First-principles data

| Formula | Symmetry | Case | Method | Remark | Result | experimental value |
|---|---|---|---|---|---|---|
| ZnMg2O3 (11-20) surface | P-3m1 | 6.0 Å thick film | PBE+D3 | - | ionization potential (IP) 4.71 eV | - |
| ordered CoAs0.5Sb0.5 (010) surface | Cm | 11.0 Å thick film | SevenNet-0 (machine-learned potential) | - | E_surf 0.92 J/m2 | - |
| VTa2Hf2C5 | R3m | - | MACE-MPA-0 (machine-learned potential) | - | C44 229.8 GPa; Poisson's ratio νH in the Hill approximation 0.228 | - |
| Al2CoIr (110) surface | Fm-3m | 8.3 Å thick film | PBEsol | - | E_surf 2.25 J/m2 | - |
| Co6TiSi5Ge | P-6m2 | - | PBEsol | - | computed band gap 0.00 eV | - |
| HgZnSe2 | P63mc | - | Stillinger-Weber (force field) | - | C44 17.46 GPa; Poisson's ratio νH in the Hill approximation 0.331; longitudinal wave velocity of the polycrystalline aggregate 3.572 km s⁻¹; speed of sound (shear waves, polycrystal) 1.795 km s⁻¹; Debye characteristic temperature from elastic data 204.3 K | - |
| NbSeTe | P-3m1 | sheet, 3-layer-thick film | PBE+D3(BJ) | - | mean distance to the closest neighbouring atom 2.656 angstrom; vertical distance between the top and bottom atoms 16.56 angstrom; mean spacing of neighbouring layers 6.521 angstrom | - |
| SnSSe | C2/m | sheet, 1 layer | GLLB-SC | doubtful | CBM effective mass 0.36 m_0 | - |
| MoTiSi | Ima2 | Si-site Ge (GeSi), sublattice concentration 1/8 | MACE-MPA-0 (machine-learned potential) | - | substitutional energy 0.73 eV | - |
| V2CN (110) surface | P4/mmm | 8.3 Å thick film | LDA | - | vacuum work function 4.47 eV | - |
| ordered Sn0.5Ge0.5STe0.5Se0.5 | - | sheet | PBEsol | - | computed band gap 0.00 eV | - |
| SnSrP | P4/nmm | - | PBEsol | - | formation energy -0.78 eV per atom | - |
| Al2La2I | P63/mmc | - | PBEsol | - | electronic density of states near the Fermi level (within about 0.4 eV) 0.500 states/eV per atom | - |
| ordered Al0.5Ga0.5N (11-20) surface | P3m1 | 7.9 Å thick film | PBE | - | mean distance to the closest neighbouring atom 1.871 angstrom; z_max − z_min of the slab's atomic positions 6.463 angstrom; minimum interatomic distance 1.802 angstrom | - |
| WTaS4 | Pm | - | rev-vdW-DF2 | - | formation energy -1.08 eV per atom | - |
| lithium nitride hydride (Li4NH) | I41/a | (001)-oriented surface, 9.8 Å thick film | PBE0@PBE | - | computed band gap 2.55 eV | - |
| MoWTa | I4mm | - | PBE+SOC | - | electronic density of states near the Fermi level (within about 0.4 eV) 0.447 states/eV per atom | - |
| In4Au (110) surface | Ccce | 5.6 Å thick film | r²SCAN | doubtful | electronic density of states near the Fermi level (within about 0.2 eV) 0.469 states/eV per atom | - |
| AuRbI3 (100) surface | C2/m | 11.7 Å thick film | HSE06@PBE | - | computed band gap 1.24 eV | bulk AuRbI3 (distorted double perovskite, monoclinic, C2/m): band gap 1.11 eV (powder absorption spectroscopy) |
| alpha-cristobalite silicon dioxide (001) surface | - | 8.8 Å thick film | PBE | - | EA 4.56 eV | SiO2 (phase not stated): electron affinity 0.9 eV |
| AlGa2P3 (100) surface | I-4m2 | 3.9 Å thick film | PBEsol | - | EA 3.76 eV | - |
| WGe2 | I4/mmm | (110) surface, 9.4 Å film | RPBE | - | electronic density of states near the Fermi level (within about 0.2 eV) 0.618 states/eV per atom | - |
| hcp iridium (0001) surface | - | 20.0 Å thick film | PBE | - | vacuum work function 5.56 eV | Ir (phase not stated): work function 5.4 eV (zero-temperature intercept of linear fit in T) |
| NiCuIn | P3m1 | - | PBE | - | lattice constant a 4.333 angstrom; c-axis length 5.380 angstrom; crystal density 8.999 g cm⁻³; mean distance to the closest neighbouring atom 2.619 angstrom; minimum interatomic distance 2.579 angstrom | - |